* Ba2Zn4Al2SiGe [Amm2], -0.75% uniaxial strain along [001]: r2SCAN+SOC density of states within about 0.2 eV of the Fermi level 0.358 states/eV per atom, energy relative to the unstrained cell 0.205 meV/atom, uniaxial stress, positive in tension -0.504 GPa
* cubic TaC, +1.6% biaxial strain in the (110) plane: optB86b-vdW density of states within about 0.2 eV of the Fermi level 0.325 states/eV per atom, mean Fermi velocity 9.200 10⁵ m/s, Drude plasma energy (mean over directions) 8.051 eV, resistivity times mean free path, ρλ (mean over directions) 7.149 10⁻¹⁶ Ω m² [lab value: unstrained TaC (Fm-3m): plasma energy = 7.9 eV (fit to optical phase data)]
* Ta2WN3 [Cm]: LDA density of states within about 0.2 eV of the Fermi level 0.333 states/eV per atom
* Ta2NbIr [Fm-3m]: GW (G0W0@PBEsol) density of states within about 0.2 eV of the Fermi level 0.345 states/eV per atom, mean Fermi velocity 3.143 10⁵ m/s